r2SCAN predicts that barium calcium fluoroborate (space group No. 189) has an E_f of -3.32 eV/atom.

HSE06+D3 gives PbFCl-type lead fluoride iodide an ion-clamped dielectric constant of 5.56, a frequency of the lowest Γ-point optical mode of 39 cm-1, a frequency of the highest optical mode at the Γ point (LO–TO splitting included) of 340 cm-1 and a lowest principal static relative permittivity of 12.07.

r²SCAN+rVV10 gives CsLiCl2 (space group No. 129) a fraction of the positive thermal expansion cancelled by negative-Grüneisen phonons at 300 K (r2SCAN) of 4 %.

HSE06+D3 predicts that delafossite AgScO2 (space group No. 166) has a calculated band gap of 3.58 eV. Experiment gives it an optical gap of 3.8 eV (powder, diffuse reflectance).

r²SCAN+rVV10 gives Ge3TeI2Br2 (space group No. 8) an E_f of -0.31 eV/atom.

r²SCAN+rVV10 with independent particles and G0W0's gap predicts that Ba5H2O2I4 (space group Cmcm) (gap: G0W0, wavelength: 355, thickness: 500) has a spread in the absorption edge across light polarizations of 0.13 eV, an α(355 nm) of 0.00 per μm, a theoretical maximum solar cell efficiency for a film 500 nm thick of 0.0 %, a high-frequency dielectric constant ε∞ in the independent-particle approximation of 3.64 and an Abbe number of 32.4.

HSE06 predicts that ScFe2P (space group No. 225) has a calculated band gap of 1.36 eV.

Boltzmann equation in r²SCAN predicts that TaFeP (space group F-43m) (temperature: 300) has an average lattice thermal conductivity at 300 K (r2SCAN) of 38.8 W m⁻¹ K⁻¹.

r²SCAN+rVV10 predicts that RhOCl (space group Pmmn) has a mh* along the heaviest direction of 2.24 m0, an energy separation to the next band at the valence band maximum of 0.80 eV, a minimum energy separation to the next conduction band for states near the CBM of 0.10 eV, a smallest energy separation to the next band among states near the valence band maximum of 0.57 eV, an electron mass mn* along the lightest direction parallel to the layers of 0.34 m0 and an in-plane electron mass anisotropy m*_max/m*_min of 4.8.

r²SCAN+rVV10 predicts that K2MgSe2 (space group No. 72) has an E_f of -1.46 eV/atom.

r2SCAN predicts that KAcO2 (space group No. 194) has a modulus of volume elasticity of 61 GPa, a shear modulus G of 26 GPa and a Young's modulus E of 69 GPa.

HSE06 predicts that NaMgCoH6 (space group No. 216) has a calculated minimum direct band gap of 4.66 eV.

r²SCAN+rVV10 predicts that LiInI2 (space group P63/mmc) has an E_f of -0.89 eV/atom.

r2SCAN predicts that Cs2RbAlF6 (space group No. 225) has a D_calc of 4.44 g cm⁻³, a decomposition energy (negative if stable) of -20 meV/atom and a cohesive energy of the solid of 4.54 eV/atom.

r2SCAN gives CaMg3CdB (space group No. 164) a planar-surface αs of 16 %, a plasmonic figure of merit −ε′/ε″ at 633 nm of 2.57, an optical reflectance for 633 nm light of 88 %, a light transmittance τv of a layer of thickness 10 nm under daylight illumination of 30 % and a ΔR between polarizations at 633 nm of 1 points.

PBEsol, harmonic predicts that Gd2CuCoO6 (space group No. 148) has a PBEsol frequency of the lowest zone-center optical mode (imaginary given as negative) of 77 cm-1, an ω_max(Γ) (PBEsol, no NAC) of 618 cm-1, a minimum phonon wavenumber over wave vectors that double the unit cell (DFT-PBEsol, negative when imaginary) of 52 cm-1, a GGA-PBEsol frequency of the leading phonon instability (negative, 0 if absent) of 0 cm-1, an ω_max (PBEsol phonons) of 626 cm-1 and an average phonon frequency (PBEsol) of 305 cm-1.